Simulation summary

Formula & Space group & Case & lab value & Functional & Remark & Result \\
\hline
HfSiC2 & P63mc, hexagonal & - & - & GGA-PBE & without LO-TO splitting & highest Γ-point phonon frequency 799 1/cm \\
phosphorus triiodide & R-3, rhombohedral & at 8 GPa & - & r2SCAN+D3(BJ) & doubtful & average distance from each atom to its closest neighbor 2.625 Å; shortest I nearest-neighbour distance 2.625 Å; distance from iodine to the furthest atom in its first coordination sphere 2.625 Å \\
YIn2N3 & P-3m1, trigonal & - & - & GGA-PBE & - & c33 293.1 GPa; c44 70.32 GPa; Poisson's ratio (Voigt–Reuss–Hill average) 0.273; polycrystalline P-wave velocity 6.040 km s⁻¹; polycrystalline shear wave velocity 3.378 km s⁻¹; Debye temperature ΘD from the average sound velocity 469.0 K \\
IrNi3Si4 & Cc, monoclinic & +1.6% uniaxial deformation along [001] & - & GGA-PBEsol & - & calculated bandgap 0.0 eV \\
MoCoNiSi6 & I4mm, tetragonal & - & - & SevenNet-l3i5 (machine-learned potential) & - & VRH shear modulus G 41.39 GPa; E_VRH 114.9 GPa; c11 189.5 GPa; c12 152.2 GPa; c13 161.6 GPa; c33 226.9 GPa \\
InAl3O6 & Cm, monoclinic & - & - & GGA-PBEsol & - & reciprocal of the direction-averaged inverse hole effective mass 5.309 m₀ \\
BaSr2Ru3O9 & Cmmm & - & - & SevenNet-l3i5 (machine-learned potential) & - & cell volume per atom 13 Å³/atom \\
ScLaO3 & R3c & - & ScLaO3 (Pnma): volume 13.31 Å³/atom (diffraction) & SevenNet-0 (machine-learned potential) & - & cell volume per atom 14 Å³/atom \\
WZ gallium arsenide & - & +2.4% (0001) biaxial strain, out-of-plane dimension fixed & - & Tersoff (force field) & - & E_strained − E_unstrained 13.20 meV per atom; mean in-plane stress σ∥ (positive = tensile) 3.704 GPa \\
MgGe2HfO5 & P3m1, trigonal & at 0.5 GPa & - & rVV10 & - & lattice parameter a 3.249 Å; unit-cell edge length c 14.83 Å; ρ_calc 5.242 g cm⁻³; average distance from each atom to its closest neighbor 2.047 Å; avg. NN distance at the Hf site (6 neighbors) 2.117 Å \\
Si4GeC3 & Cm & +1.5% uniaxial strain along [010] & - & GGA-PBE & - & density of states N(E) averaged over approximately EF ± 0.2 eV 0.110 states/eV per atom \\
Mg2Zn2S3Se & P3m1, trigonal & biaxially strained by +0.8% in the (0001) plane & - & GGA-PBEsol & - & cell volume per atom 22 Å³/atom \\
GaAl2B3N6 & Amm2, orthorhombic & - & - & PET-OMAD-S+D3(BJ) (machine-learned potential) & without LO-TO splitting & highest Γ-point phonon frequency 1382 1/cm \\
Fe3Ni5 & Pmm2, orthorhombic & - & - & PBE+D2 & - & total magnetic moment per atom 1.4 Bohr magnetons per atom \\
CrMnTe2 & P-3m1 & - & - & HSEsol & - & calculated bandgap 0.0 eV \\
TiSi2O6 & C2, monoclinic & - & - & HSE03 & - & calculated bandgap 5.5 eV \\
Sr2IrCoO6 & I4/m, tetragonal & - & - & revTPSS & - & density of states N(E) averaged over approximately EF ± 0.2 eV 0.385 states/eV per atom; spin polarization around the Fermi energy -75.18 %; maximum spin magnetic moment on a single atom 2.793 μ_B \\
TiNbCo3Al3 & R-3m & - & - & MACE-MPA-0 (machine-learned potential) & - & lowest zone-center optical phonon frequency (negative if imaginary) -68.03 1/cm \\
YRu2P2 & I4/mmm, tetragonal & -1% uniaxial deformation along [001] & - & r²SCAN & - & cell volume per atom 15 Å³/atom \\
Cu4BN2Cl & P4/mmm, tetragonal & - & - & MACE-MPA-0 (machine-learned potential) & - & E_f 0.1 eV per atom \\
Co3Ni4Fe & P2/m, monoclinic & - & - & EAM (force field) & - & cell volume per atom 11 Å³/atom \\
Mg3ZnO4 & Imm2 & -2% uniaxial strain along [100] & - & GGA-PBEsol & - & cell volume per atom 11 Å³/atom \\
MoReSe4 & P-6m2, hexagonal & - & - & r2SCAN+rVV10 & - & cell volume per atom 21 Å³/atom \\
TiHf2NbC4 & C2/m, monoclinic & +1.6% (100) biaxial strain, out-of-plane dimension fixed & - & r²SCAN & - & average distance from each atom to its closest neighbor 2.265 Å; shortest Hf nearest-neighbour distance 2.296 Å; distance from hafnium to the furthest atom in its first coordination sphere 2.334 Å \\